According to hybrid DFT (HSE06), beta-Li₂SnO₃ has a theoretical smallest valence-to-conduction band separation at the same k-point of 5.23 eV and a theoretical band gap in the presence of spin-orbit coupling of 5.10 eV. At the band alignment (HSE06, as a correction to r²SCAN+rVV10) level, the (110) surface plane of ZnTe shows a CBM energy above the H⁺/H₂ level at pH 7 (HSE06) of 0.87 eV, an E(O₂/H₂O) − EV (HSE06, pH 7) of 0.33 eV and a minimum HSE06 band-edge margin of the lowest-energy surface for straddling the water redox potentials at neutral pH of 0.33 eV. At the DFT (r2SCAN) level, ScNbNi₂Sn₂ (R3m) shows a V/N of 18 A^3/atom. According to DFT (r2SCAN), Ca₂WO₅ (P2₁/c) has a net spin moment of 0.0 μB/atom. According to DFT (r2SCAN), BaRhSb₂ (Cmcm) has a net spin moment of 0.0 μB/atom. At the DFT (PBEsol) level, the (101̄3) surface plane of Sc₂NH (P3m1) shows a specific surface energy of 1.3 J m⁻². At the DFT (r2SCAN) level, Ta₅N₆ (P6₃/mcm) shows a V/N of 11 A^3/atom. Experiment gives it a volume of 10.92 Å³/atom (diffraction). According to the study of doping limits (r²SCAN, against HSE06's band edges), LaCuOS (P4/nmm) has an upper limit of the Fermi level under n-type doping, measured down from the CBM of 1.999 eV and a p-type Fermi-level pinning energy above the valence-band maximum of -0.27 eV.